Computed values

Q: What does GGA-PBEsol give for Li2NbBiO6 (R3) (R3 order with 60% unlike pairs)?
A: The density is 5.602 g/cm3 and the mean distance to the closest neighbouring atom is 1.927 angstrom.

Task: estimate the GGA-PBEsol result for CdZnGa<sub>4</sub>O<sub>8</sub> (No. 216).
Answer: density 6.337 g/cm3, mean distance to the closest neighbouring atom 2.003 angstrom, lattice constant a 8.494 angstrom and Ga-site bond length averaged over the 6 nearest neighbours 2.007 angstrom

Task: estimate the GGA-PBE result for Zn<sub>2</sub>STe (No. 156).
Answer: density 4.878 g/cm3, mean distance to the closest neighbouring atom 2.442 angstrom, lattice constant a 4.111 angstrom, lattice parameter c 6.755 angstrom and Zn-site bond length averaged over the 4 nearest neighbours 2.528 angstrom

In experiments on As2Pb2O7 (P-1), the density is 7.15 g/cm³.
Task: estimate the r²SCAN result for As<sub>2</sub>Pb<sub>2</sub>O<sub>7</sub> (No. 227).
Answer: density 8.203 g/cm3, mean distance to the closest neighbouring atom 2.017 angstrom, lattice constant a 10.31 angstrom and As-site bond length averaged over the 6 nearest neighbours 1.937 angstrom

Task: estimate the GGA-PBEsol result for Cs<sub>2</sub>AuAsI<sub>6</sub> (No. 123) (ordered P4/mmm structure with 33% unlike-atom pairs).
Answer: density 5.699 g/cm3 and mean distance to the closest neighbouring atom 3.081 angstrom

Q: What does GGA-PBE give for NiBi<sub>2</sub>SnO<sub>6</sub> (No. 8) (remark: not the ground state)?
A: The density is 8.031 g/cm3, the mean distance to the closest neighbouring atom is 2.046 angstrom, the lattice constant a is 5.976 angstrom, the lattice parameter b is 5.796 angstrom, the lattice parameter c is 8.262 angstrom and the conventional unit cell angle β is 92.40 deg.

Q: What does GGA-PBEsol give for Co<sub>2</sub>PtPd (No. 47)?
A: The density is 13.52 g/cm3, the mean distance to the closest neighbouring atom is 2.622 angstrom, the lattice constant a is 2.644 angstrom, the lattice parameter b is 3.681 angstrom, the lattice parameter c is 5.291 angstrom and the Co-site bond length averaged over the 12 nearest neighbours is 2.631 angstrom.

In experiments on AlCo (Pm-3m), the density is 6.04 g/cm³ (given as specific gravity) and a = 2.88 Å (β, B2, CsCl type, phase in Co-Al-W alloys).
Q: What does GGA-PBE give for B2 AlCo (No. 221)?
A: The density is 6.152 g/cm3, the mean distance to the closest neighbouring atom is 2.470 angstrom, the lattice constant a is 2.852 angstrom and the Co-site bond length averaged over the 8 nearest neighbours is 2.470 angstrom.

Q: What does DFT-LDA give for Os<sub>2</sub>P<sub>2</sub>NI (No. 7)?
A: The density is 10.44 g/cm3, the mean distance to the closest neighbouring atom is 2.114 angstrom, the lattice constant a is 5.769 angstrom, the lattice parameter b is 5.709 angstrom, the lattice parameter c is 5.995 angstrom and the conventional unit cell angle β is 109.9 deg.

When ZrB2 (P6/mmm) is measured, the density is 6.085 g/cm³ (theoretical density) and a = 3.167, c = 3.529 Å.
Q: What does GGA-PBEsol give for AlB2-type ZrB<sub>2</sub> (No. 191)?
A: The density is 6.215 g/cm3, the mean distance to the closest neighbouring atom is 2.055 angstrom, the lattice constant a is 3.152 angstrom, the lattice parameter c is 3.503 angstrom and the Zr-site bond length averaged over the 12 nearest neighbours is 2.526 angstrom.

Task: estimate the GGA-PBEsol result for In3GaN4 (P3m1).
Answer: density 6.747 g/cm3, mean distance to the closest neighbouring atom 2.072 angstrom, lattice constant a 3.448 angstrom, lattice parameter c 11.24 angstrom and shortest Ga nearest-neighbor distance 1.929 angstrom

Task: estimate the GGA-PBEsol result for Pb<sub>2</sub>BiNbO<sub>6</sub> (No. 123).
Answer: density 9.015 g/cm3, mean distance to the closest neighbouring atom 2.221 angstrom, lattice constant a 4.217 angstrom, lattice parameter c 8.412 angstrom and Pb-site bond length averaged over the 12 nearest neighbours 2.981 angstrom

Task: estimate the GGA-PBEsol result for SbAlP<sub>2</sub> (No. 160).
Answer: density 3.451 g/cm3, mean distance to the closest neighbouring atom 2.420 angstrom, lattice constant a 3.842 angstrom, lattice parameter c 23.79 angstrom and Sb-site bond length averaged over the 4 nearest neighbours 2.827 angstrom

Task: estimate the GGA-PBE result for Ir<sub>6</sub>PbGe (No. 187).
Answer: density 19.02 g/cm3, mean distance to the closest neighbouring atom 2.742 angstrom, lattice constant a 5.684 angstrom, lattice parameter c 4.471 angstrom and Ir-site bond length averaged over the 12 nearest neighbours 2.805 angstrom

Q: What does GGA-PBEsol give for TaNb2Co3 (P4/mmm) (spins alternating (100) planes)?
A: The density is 11.05 g/cm3 and the mean distance to the closest neighbouring atom is 2.641 angstrom.

Q: What does GGA-PBE give for LiSrLaSn<sub>3</sub>O<sub>9</sub> (No. 156)?
A: The density is 5.921 g/cm3, the mean distance to the closest neighbouring atom is 2.129 angstrom, the lattice constant a is 5.782 angstrom, the lattice parameter c is 7.106 angstrom and the Sn-site bond length averaged over the 6 nearest neighbours is 2.055 angstrom.

Experiment gives unstrained BaZrO3 (cubic, Pm-3m) a density of 6.26 g/cm³ (theoretical (X-ray) density).
Task: estimate the r²SCAN result for cubic BaZrO<sub>3</sub> (No. 221) (uniaxial strain ε = +0.75% along [001]).
Answer: density 6.144 g/cm3, mean distance to the closest neighbouring atom 2.278 angstrom, shortest bond length from Zr to its first coordination sphere 2.100 angstrom, distance from Zr to its farthest first-shell neighbor 2.119 angstrom and strain averaged over the two transverse directions -0.155 %

Experiment gives Mg2Ge (Fm-3m) a density of 3.086 g/cm³ and a = 6.38 Å (antifluorite, 298 K).
Q: What does r²SCAN give for antifluorite Mg2Ge (Fm-3m)?
A: The density is 3.110 g/cm3, the mean distance to the closest neighbouring atom is 2.760 angstrom, the lattice constant a is 6.374 angstrom and the Ge-site bond length averaged over the 8 nearest neighbours is 2.760 angstrom.

Q: What does GGA-PBEsol give for VMoN<sub>2</sub> (No. 123)?
A: The density is 7.845 g/cm3, the mean distance to the closest neighbouring atom is 2.099 angstrom, the lattice constant a is 2.968 angstrom, the lattice parameter c is 4.202 angstrom and the V-site bond length averaged over the 6 nearest neighbours is 2.100 angstrom.

Task: estimate the r²SCAN result for ZnCo<sub>6</sub>P<sub>4</sub> (No. 187).
Answer: density 7.449 g/cm3, mean distance to the closest neighbouring atom 2.250 angstrom, lattice constant a 6.547 angstrom, lattice parameter c 3.260 angstrom and Zn-site bond length averaged over the 12 nearest neighbours 2.708 angstrom

Task: estimate the GGA-PBE result for Zr<sub>2</sub>CO (No. 227).
Answer: density 6.863 g/cm3, mean distance to the closest neighbouring atom 2.305 angstrom and lattice constant a 9.340 angstrom

Task: estimate the GGA-PBEsol result for HfCoSi<sub>4</sub> (No. 38).
Answer: density 7.046 g/cm3, mean distance to the closest neighbouring atom 2.450 angstrom, lattice constant a 3.652 angstrom, lattice parameter b 3.536 angstrom, lattice parameter c 12.77 angstrom and Co-site bond length averaged over the 10 nearest neighbours 2.513 angstrom

Q: What does GGA-PBE give for Y<sub>2</sub>GaAl<sub>3</sub>N<sub>6</sub> (No. 8)?
A: The density is 4.375 g/cm3, the mean distance to the closest neighbouring atom is 1.969 angstrom, the lattice constant a is 12.23 angstrom, the lattice parameter b is 3.356 angstrom, the lattice parameter c is 7.821 angstrom and the conventional unit cell angle β is 102.8 deg.

Task: estimate the r2SCAN+D3(BJ) result for Ta2TiMoS8 (Pmm2).
Answer: density 5.539 g/cm3, mean distance to the closest neighbouring atom 2.434 angstrom, lattice constant a 3.272 angstrom, lattice parameter b 12.19 angstrom, lattice parameter c 5.729 angstrom and Ti-site bond length averaged over the 6 nearest neighbours 2.436 angstrom

Q: What does GGA-PBEsol give for Ba<sub>3</sub>In<sub>2</sub>O<sub>6</sub> (No. 139) ((100)-plane biaxial strain: -1.6%)?
A: The density is 6.525 g/cm3, the mean distance to the closest neighbouring atom is 2.238 angstrom, the distance from Ba to its farthest first-shell neighbor is 2.764 angstrom and the relative change in the (100) interplanar spacing is 1.752 %.

Experimentally, AlAs (cubic, F-43m) has a density of 3.731 g/cm³ (single crystal).
Task: estimate the GGA-PBEsol result for NaCl-type AlAs.
Answer: density 4.674 g/cm3, mean distance to the closest neighbouring atom 2.626 angstrom, lattice constant a 5.252 angstrom and Al-site bond length averaged over the 6 nearest neighbours 2.626 angstrom

Task: estimate the GGA-PBEsol result for CsHfBr<sub>3</sub> (No. 194).
Answer: density 5.861 g/cm3, mean distance to the closest neighbouring atom 2.920 angstrom, lattice constant a 7.985 angstrom, lattice parameter c 5.656 angstrom and Hf-site bond length averaged over the 8 nearest neighbours 2.767 angstrom

As measured, Ni (P63/mmc) has a = 2.495, c = 4.048 Å (hcp, 298 K). As measured, Ni (fcc, Fm-3m) has a density of 8.8 g/cm³ (298 K).
Task: estimate the GGA-PBE result for hexagonal close-packed Ni.
Answer: density 8.932 g/cm3, mean distance to the closest neighbouring atom 2.485 angstrom, lattice constant a 2.485 angstrom, lattice parameter c 4.080 angstrom and shortest Ni nearest-neighbor distance 2.485 angstrom

As measured, GeO2 (P42/mnm) has a density of 6.239 g/cm³ (tetragonal, 298 K) and a = 4.396 Å (298 K, X-ray powder diffraction).
Q: What does DFT-LDA give for tetragonal GeO<sub>2</sub>?
A: The density is 6.295 g/cm3, the mean distance to the closest neighbouring atom is 1.875 angstrom, the lattice constant a is 4.384 angstrom, the lattice parameter c is 2.872 angstrom and the Ge-site bond length averaged over the 6 nearest neighbours is 1.881 angstrom.

As measured, unstrained LaFe4P12 (Im-3) has a density of 5.08 g/cm³ (X-ray density, X-ray diffraction).
Q: What does GGA-PBEsol give for LaFe<sub>4</sub>P<sub>12</sub> (No. 204) ((001)-plane biaxial strain: -1%)?
A: The density is 5.333 g/cm3, the mean distance to the closest neighbouring atom is 2.253 angstrom, the shortest bond length from Fe to its first coordination sphere is 2.205 angstrom, the distance from Fe to its farthest first-shell neighbor is 2.222 angstrom and the relative change in the (001) interplanar spacing is 0.467 %.

Task: estimate the r²SCAN result for Ba<sub>2</sub>LaSbO<sub>6</sub> (No. 225).
Answer: density 6.439 g/cm3, mean distance to the closest neighbouring atom 2.241 angstrom, lattice constant a 8.668 angstrom and shortest La nearest-neighbor distance 2.344 angstrom

Q: What does GGA-PBE give for InBi (F-43m)?
A: The density is 6.677 g/cm3, the mean distance to the closest neighbouring atom is 2.968 angstrom, the lattice constant a is 6.855 angstrom and the shortest Bi nearest-neighbor distance is 2.968 angstrom.